Simulation summary

Calculations on triclinic Mg2V2O7 with rev-vdW-DF2 yield a calculated bandgap of 2.74 eV.

Calculations on 4H-ZnS (P63mc) with DFT-HSE06 yield a volume per atom of 20.0 Å³/atom. Experimentally, it has a volume of 19.81 Å³/atom (4-layer polytype, diffraction).